Computed values

- PSb5Sc6 (C2/m): DFT (PBEsol) mean atomic volume 23 Å³ per atom
- Ti3Pt (Cmcm): hybrid DFT (HSE06) (remark: doubtful: it relaxed to a cell whose proportions differ from the given one's by over 8%) mean atomic volume 17 Å³ per atom [measured: Ti3Pt (Pm-3n): volume 15.91 Å³/atom (diffraction)]
- Au4Pd4Zr (I4/mmm): EAM (force field) arithmetic mean of the Voigt and Reuss shear moduli 29.01 GPa, aggregate Young's modulus Y (VRH) 81.81 GPa, elastic tensor component C11 209.3 GPa, elastic tensor component C12 107.0 GPa, elastic tensor component C13 140.5 GPa, elastic tensor component C33 168.1 GPa
- Mg2O3Ta (P-3m1): PET-OMat-S (machine-learned potential) (remark: without LO-TO splitting) highest optical phonon frequency at Γ 640 cm-1
- H6NiPdRb2 (P-3m1), lattice parameters set to K2PdNiH6 values: MACE-MPA-0 (machine-learned potential) bulk modulus B_0 43 GPa
- CuIr2Zr3 (Cmmm): hybrid DFT (HSE06) (remark: doubtful: it includes the strain energy of another functional's geometry) formation energy per atom -0.7 eV per atom
- CCu3S4 (I-42m), +0.5% uniaxial strain parallel to [001]: hybrid DFT (HSE06) (remark: doubtful: the average over energy may be far from the value at the Fermi level itself, and can even change the other way) mean density of states in a window of roughly ±0.2 eV centred on E_F 0.567 states/eV per atom
- AlIn4P2Sb3 (Imm2), lattice parameters set to In4AlAs2Sb3 values: DFT (PBEsol) arithmetic mean of the Voigt and Reuss shear moduli 24.51 GPa, aggregate Young's modulus Y (VRH) 61.75 GPa, Hill-averaged Poisson ratio 0.260, polycrystalline P-wave velocity 3.918 km s⁻¹, polycrystalline shear wave velocity 2.231 km s⁻¹, Debye temperature Θ_D from the average sound velocity 235.5 K
- BiCaIn2 (P4/mmm): PET-MAD-S 1.6 (machine-learned potential) formation energy per atom -0.5 eV per atom
- NiPt2Ru3 (R3m): PET-OMat-S (machine-learned potential) lowest optical-branch frequency at the BZ center (negative for an imaginary mode) 74.63 cm-1
- S7TeW4 (P3m1): hybrid DFT (HSE06) calculated minimum direct band gap 1.138 eV
- NbPdTa (P4/nmm), (001) plane strained biaxially by -3%: DFT (PBEsol) mean density of states in a window of roughly ±0.2 eV centred on E_F 0.706 states/eV per atom, energy relative to the unstrained structure 28.74 meV/atom, avg. in-plane stress (+ = tension) -9.364 GPa